Simulation summary

TaFe6P4 (20-21) [P-6m2, hexagonal] by r2SCAN meta-GGA => surface energy 1.48 J/m2
Zn2V2O7 [P-1] by r2SCAN meta-GGA => magnetic moment 0.00 μB/atom
HfV4O6 [Pnma, orthorhombic] by r2SCAN+U => volume 11.0 Å³/atom
Ti2Si2O7 [C2/c, monoclinic] by r2SCAN+U => bulk modulus 174 GPa
CuO [P4_2/m, tetragonal] by r2SCAN+U => volume 10.0 Å³/atom [experiment: CuO (C2/c): volume = 10.13 Å³/atom (diffraction)]
Cs5AgS2 (110) [P2_1/c, monoclinic] by r2SCAN meta-GGA => surface energy 0.17 J/m2
Fe9Ge (001) [C2, monoclinic] by r2SCAN meta-GGA => work function 4.07 eV
K4CaAl2H12 [R-3m, rhombohedral] by HSE06 hybrid DFT => calculated least direct gap 4.27 eV